Simulation summary

| compound | symmetry | case | functional | remark | computed energy gap [eV] | experimental value |
|---|---|---|---|---|---|---|
| rock-salt lead telluride | Fm-3m, No. 225 | pressure: 2 GPa | HSE06@PBE | - | 0.88 | PbTe (Fm-3m) at ambient pressure: band gap = 0.3 eV (approximate) |
| Y3InN4 | Pm-3m, No. 221 | - | r²SCAN0 | - | 1.27 | - |
| K2ClBr | R-3m, No. 166 | +1.5% isotropic strain within the (0001) plane | HSE06@PBE | - | 5.82 | - |
| LuInGa2O6 | P-3m1, No. 164 | - | HSE | - | 3.60 | - |
| Si2GeN4 | P21/m, No. 11 | - | GFN1-xTB (tight binding) | - | 3.69 | - |
| AlB3N4 | Amm2, No. 38 | - | HSE | - | 3.97 | - |
| V2MoO8 | - | sheet | rSCAN | - | 1.56 | - |
| RbLiSn2Cl6 | P4/mmm, No. 123 | pressure: 3 GPa | HSE06@PBE | - | 0.83 | - |
| aluminum phosphide (AlP) | F-43m, No. 216 | at the lattice parameters of AlAs | HSE06@PBE | - | 2.52 | unstrained AlP (F-43m): band gap = 2.43 eV |
| InGaTe2 | - | sheet | GLLB-SC | - | 2.02 | - |
| YAl3N4 | Pm, No. 6 | - | rSCAN | - | 2.71 | - |
| ferroelectric LiTaO3 | R3c | - | HSE | - | 5.36 | band gap = 4.6 eV |
| AuIn2Sn2 | Aea2, No. 41 | +1.5% isotropic strain within the (001) plane | RPBE | - | 0.00 | - |
| MgAl2ZrO6 | R32, No. 155 | pressure: 1.5 GPa | HSE06@PBE | - | 5.63 | - |
| Cu2InGaTe4 | I-4 | -1.5% uniaxial strain along [001] | PBE0 | - | 1.80 | Cu2InGaTe4 (alloy, I-42d): band gap = 1.27 eV (film, optical absorption) |
| Ba2InSbSe5 | Cmc21, No. 36 | +2.25% axial strain along [001] at fixed cross-section | TPSS | - | 0.92 | unstrained Ba2InSbSe5 (Cmc21): band gap = 1.92 eV (powder) |
| MgCrPBr | Pmm2, No. 25 | applied [010]–[001] shear of +4.5% | r²SCAN | - | 0.00 | - |
| titanium dichloride (TiCl2) | P-3m1, No. 164 | - | HSE | - | 0.00 | - |
| VSSe | P-6m2, No. 187 | -2% isotropic strain within the (0001) plane | LDA (VWN) | - | 0.00 | - |
| GeSi5 | I-4m2, No. 119 | -1.5% biaxial strain parallel to (110), zero out-of-plane strain | r²SCANh | - | 1.06 | - |
| GeSb2Se4 | - | sheet | LDA | doubtful: the gap is so narrow that the bands may be crossed or inverted | 0.03 | - |
| ZnHF | F-43m, No. 216 | - | GW (G0W0@PBE) | - | 3.22 | - |
| WMoN2 | Pmc21, No. 26 | - | LAK | - | 0.00 | - |
| NaFeN | P63mc | +0.5% biaxial strain in the (10-10) plane | GW (G0W0@LDA) | - | 0.52 | - |